r2SCAN0 predicts that sodium octaborate in P21/c, #14 has a calculated Eg^dir of 8.46 eV. r2SCAN+rVV10 gives alpha-stannous selenide in Pnma, #62 (remark: of the electrons alone, at long wavelengths) a refractive index n of 3.88 and a linear birefringence of 0.253. In experiments on it, the refractive index is 3.8 (at 589 nm). AM05 gives hcp scandium a modulus of elasticity in shear (isotropic) of 34.1 GPa, an E_iso of 85.1 GPa, a Poisson's ratio of a randomly oriented polycrystal of 0.249, a C11 of 106 GPa, a C12 of 38.6 GPa and a C13 of 28.4 GPa. As measured, Sc (P63/mmc) has a shear modulus of 29.1 GPa (CRC handbook value), a Young's modulus of 79 GPa, a Poisson's ratio of 0.28 (α), a C11 of 99.3 GPa (295 K, measured values compiled by Hearmon), a C12 of 39.7 GPa (295 K, measured values compiled by Hearmon) and a C13 of 29.4 GPa (295 K, measured values compiled by Hearmon). mTASK gives NaLuS2 in R-3m (on the r2SCAN structure) a calculated Eg of 3.88 eV. DFT (r2SCAN) predicts that defect stannite HgIn2Te4 has a K0 of 27 GPa. As measured, it has a bulk modulus of 29.9 GPa (defect stannite, single crystal, 77 K or room temperature, ultrasonic pulse superposition). PBE0 predicts that wurtz-stannite AgCd2GaS4 has an a-axis length of 8.204 Å, a b-axis length of 6.940 Å and a c-axis lattice parameter of 6.636 Å. In the lab, it shows a = 8.139, b = 6.939, c = 6.601 Å (on the paper's own axes). DFT (r2SCAN) gives cubic FeV2O4 a K0 of 201 GPa. HSEsol predicts that rutile titanium(IV) oxide has a formation energy of -3.28 eV per atom. Experiment gives TiO2 (P42/mnm) a formation enthalpy of -945 kJ/mol, or -3.26 eV/atom (rutile, 298 K). BLYP predicts that zirconium chloride in P2/c, #13 (remark: it relaxed far from the starting structure) has a volume per atom of 87.7 Å3/atom. Experimentally, it has a volume of 27.82 Å³/atom (diffraction). AM05 predicts that A15 trivanadium silicide has a K0 of 213 GPa. As measured, it has a bulk modulus of 176 GPa (300 K). BLYP gives beryllium aluminium oxide in Pnma, #62 a C33 of 476 GPa, a C44 of 131 GPa and a C66 of 119 GPa. hybrid DFT (HSE06) predicts that NaInSe2 in R-3m has an a-axis length of 3.995 Å and a c-axis lattice parameter of 20.949 Å. In experiments on NaInSe2 (R-3m), a = 3.972, c = 20.89 Å (powder, X-ray diffraction). r2SCAN+D4 predicts that Cs2CdGe3Se8 in P212121, #19 has a formation energy of -0.74 eV per atom. DFT (r2SCAN) predicts that orthorhombic perovskite strontium zirconium trioxide in Pnma, #62 has an a-axis length of 5.836 Å, a b-axis length of 8.205 Å and a c-axis lattice parameter of 5.791 Å. In the lab, it shows a = 5.817, b = 8.205, c = 5.796 Å (quoted experiment, on the paper's own axes). r2SCAN0 predicts that B4C in Cm has a K0 of 256 GPa. In the lab, B4C (R-3m) shows a bulk modulus of 241 GPa (polycrystal, 295 K, ultrasonic pulse-echo overlap). vdW-DF2 gives ferrous aluminate in Fd-3m, #227 an a-axis length of 8.313 Å. When FeAl2O4 (Fd-3m) is measured, a = 8.15 Å (hercynite, spinel, 298 K, X-ray diffraction). r2SCAN+D3 predicts that Swarts reagent in Ama2, #40 has a calculated Eg^dir of 5.55 eV. vdW-DF2 predicts that half-Heusler titanium cobalt antimonide in F-43m, #216 has an a-axis length of 6.034 Å. Experimentally, it has a = 5.872 Å (MgAgAs type (half-Heusler)). DFT (r2SCAN) gives EuIr2Si2 in I4/mmm a volume per atom of 17.1 Å3/atom. In the lab, it shows a volume of 16.78 Å³/atom (diffraction). DFT (r2SCAN) gives BaTm2ZnO5 in Pnma, #62 (structure relaxed with r2SCAN+rVV10) an electronic contribution to the dielectric constant of 4.18. HSEsol predicts that cobalt thiophosphate in C2/m, #12 has a calculated Eg of 2.67 eV. evGW0 predicts that antimony selenide iodide in Pnma, #62 (structure relaxed with r2SCAN+rVV10) has a calculated Eg of 2.27 eV. When it is measured, the optical gap is 1.63 eV (optical absorption). vdW-DF2 gives chalcopyrite cadmium tin diarsenide an a-axis length of 6.408 Å and a c-axis lattice parameter of 12.575 Å. When it is measured, a = 6.094, c = 11.918 Å (chalcopyrite, x-ray diffraction). revPBE gives CdI2-type cobaltous bromide (remark: it relaxed far from the starting structure; in its own antiferromagnetic order) a net spin moment of 0.00 Bohr magnetons per atom.